{"compound": "YNiN", "space_group": "P42/mmc, No. 131", "method": "PBEsol, at 300 K with vibrations", "volume at 300 K with vibrations by PBEsol [Å³ per atom]": 14.13}
{"compound": "MgPd6SnB", "space_group": "F-43m, No. 216", "method": "PBEsol, at 300 K with vibrations", "volume at 300 K with vibrations by PBEsol [Å³ per atom]": 14.78}
{"compound": "Cu3Ge4As7", "space_group": "C2, No. 5", "method": "PBEsol, at 300 K with vibrations", "volume at 300 K with vibrations by PBEsol [Å³ per atom]": 21.48}
{"compound": "AgZn", "space_group": "Pnma, No. 62", "method": "PBEsol, at 300 K with vibrations", "volume at 300 K with vibrations by PBEsol [Å³ per atom]": 15.51, "measured": "AgZn (Pm-3m): volume 15.72 Å³/atom (diffraction)"}
{"compound": "B2 YbZn", "space_group": "Pm-3m, No. 221", "method": "PBEsol, at 300 K with vibrations", "volume at 300 K with vibrations by PBEsol [Å³ per atom]": 21.89, "measured": "volume 23.90 Å³/atom (diffraction)"}
{"compound": "YbAg4", "space_group": "I4/m, No. 87", "method": "PBEsol, at 300 K with vibrations", "volume at 300 K with vibrations by PBEsol [Å³ per atom]": 18.99}
{"compound": "ErTl", "space_group": "Pm-3m", "method": "PBEsol, at 300 K with vibrations", "volume at 300 K with vibrations by PBEsol [Å³ per atom]": 25.75, "measured": "volume 25.64 Å³/atom (diffraction)"}
{"compound": "Li4Mg2GaAl", "space_group": "P-4m2, No. 115", "method": "PBEsol, at 300 K with vibrations", "volume at 300 K with vibrations by PBEsol [Å³ per atom]": 17.93}
{"compound": "LiF", "space_group": "Fm-3m", "method": "PBEsol, at 300 K with vibrations", "volume at 300 K with vibrations by PBEsol [Å³ per atom]": 8.42, "measured": "volume 8.17 Å³/atom (diffraction)"}
{"compound": "NaLaO2", "space_group": "Fd-3m, No. 227", "method": "PBEsol, at 300 K with vibrations", "volume at 300 K with vibrations by PBEsol [Å³ per atom]": 16.70}
{"compound": "PaScOs2", "space_group": "Fm-3m, No. 225", "method": "PBEsol, at 300 K with vibrations", "volume at 300 K with vibrations by PBEsol [Å³ per atom]": 18.33}
{"compound": "SmRhP", "space_group": "I41md", "method": "PBEsol, at 300 K with vibrations", "volume at 300 K with vibrations by PBEsol [Å³ per atom]": 18.86}
{"compound": "LuScNi2B8", "space_group": "Amm2, No. 38", "method": "PBEsol, at 300 K with vibrations", "volume at 300 K with vibrations by PBEsol [Å³ per atom]": 8.92}
{"compound": "wurtzite AlP", "space_group": "P63mc, No. 186", "method": "PBEsol, at 300 K with vibrations", "volume at 300 K with vibrations by PBEsol [Å³ per atom]": 20.58}
{"compound": "YCdTlPb", "space_group": "Pmmm, No. 47", "method": "PBEsol, at 300 K with vibrations", "volume at 300 K with vibrations by PBEsol [Å³ per atom]": 25.49}
{"compound": "scheelite CaWO4", "method": "PBEsol, at 300 K with vibrations", "volume at 300 K with vibrations by PBEsol [Å³ per atom]": 12.99, "measured": "volume 13.03 Å³/atom (diffraction)"}
{"compound": "Pa3P4", "space_group": "I-43d, No. 220", "method": "PBEsol, at 300 K with vibrations", "volume at 300 K with vibrations by PBEsol [Å³ per atom]": 19.74, "measured": "volume 20.00 Å³/atom (diffraction)"}
{"compound": "hübnerite (MnWO4)", "method": "PBEsol, at 300 K with vibrations", "volume at 300 K with vibrations by PBEsol [Å³ per atom]": 11.20, "measured": "volume 11.58 Å³/atom (diffraction)"}
{"compound": "Y3Rh2B14", "space_group": "P2/m, No. 10", "method": "PBEsol, at 300 K with vibrations", "volume at 300 K with vibrations by PBEsol [Å³ per atom]": 10.01}
{"compound": "KBa2SbO", "space_group": "P4/mmm, No. 123", "method": "PBEsol, at 300 K with vibrations", "volume at 300 K with vibrations by PBEsol [Å³ per atom]": 30.26}
{"compound": "Pd2Ga3", "space_group": "P-3m1", "method": "PBEsol, at 300 K with vibrations", "volume at 300 K with vibrations by PBEsol [Å³ per atom]": 16.29}
{"compound": "Ba7Ca", "space_group": "Im-3m, No. 229", "method": "PBEsol, at 300 K with vibrations", "volume at 300 K with vibrations by PBEsol [Å³ per atom]": 56.39}
{"compound": "NaDyPb2", "space_group": "P4/mmm", "method": "PBEsol, at 300 K with vibrations", "volume at 300 K with vibrations by PBEsol [Å³ per atom]": 28.03}
{"compound": "SrCaTl6", "space_group": "P4/mmm", "method": "PBEsol, at 300 K with vibrations", "volume at 300 K with vibrations by PBEsol [Å³ per atom]": 28.78}